{"compound": "Ba3SnTi2O9", "space_group": "P4/mmm", "method": "PBEsol+U", "remark": "doubtful", "hole effective mass (harmonic mean over directions) [m_e]": 1.138}
{"compound": "In3Cu5O4", "space_group": "Cm", "method": "PBE+D3(BJ)", "remark": "doubtful: it includes the strain energy of another functional's geometry", "ΔEf [eV atom⁻¹]": -0.4}
{"compound": "Hg6SeSTe4", "space_group": "#21", "method": "PET-MAD-S 1.6+D3(BJ) (machine-learned potential)", "remark": "without LO-TO splitting", "ω_max(Γ) [cm^-1]": 226}
{"compound": "β-BiI", "space_group": "#12", "experimental value": "volume = 39.78 Å³/atom (diffraction)", "method": "DFT-LDA", "volume per atom [Å3/atom]": 38}
{"compound": "SrTi2GeO6", "space_group": "P4/mmm", "method": "MACE-MPA-0 (machine-learned potential)", "remark": "without LO-TO splitting", "ω_max(Γ) [cm^-1]": 733}
{"compound": "HfTi2TaO8", "space_group": "Cmmm", "method": "CHGNet 0.3.0 (machine-learned potential)", "lowest ω_opt(Γ) (< 0 if imaginary) [cm^-1]": -42.17}
{"compound": "Zn5STe4", "space_group": "#160", "method": "DFT (PBEsol)", "ΔEf [eV atom⁻¹]": -0.4}
{"compound": "VSe2", "system": "two-dimensional crystal, on the lattice of NbSe2", "method": "DFT (PBEsol)", "remark": "doubtful", "mean density of states in a window of roughly ±0.2 eV centred on EF [states/eV per atom]": 0.523, "spin polarization ratio near the Fermi energy [%]": 27.74}
{"compound": "Al5P2As2Sb", "space_group": "#160", "method": "DFT-LDA", "hole effective mass (harmonic mean over directions) [m_e]": 0.298}
{"compound": "HfZrSnO6", "space_group": "#156", "method": "DFT (PBE)", "hole effective mass (harmonic mean over directions) [m_e]": 0.999}
{"compound": "CrFeNi2P2", "space_group": "#189", "system": "+3% biaxial strain in the (0001) plane", "method": "DFT (PBE)", "total magnetic moment per atom [Bohr magnetons per atom]": 0.7}
{"compound": "AlB4N5", "space_group": "Cm", "method": "rev-vdW-DF2", "electron effective mass m* [m_e]": 0.88}
{"compound": "Ga2Al3P2As3", "space_group": "#44", "method": "revPBE+D3(BJ)", "ΔEf [eV atom⁻¹]": -0.4}
{"compound": "Pb2ZrHfO6", "space_group": "#25", "system": "+1% biaxial strain in the (001) plane", "method": "DFT (PBEsol)", "energy relative to the unstrained structure [meV per atom]": 2.013, "avg. in-plane stress (+ = tension) [GPa]": 2.514}
{"compound": "Ag2In", "space_group": "#8", "method": "DFT (PBE)", "volume per atom [Å3/atom]": 20}
{"compound": "In2NP", "space_group": "#26", "method": "r2SCAN meta-GGA", "Debye temperature from elastic constants [K]": 327.7}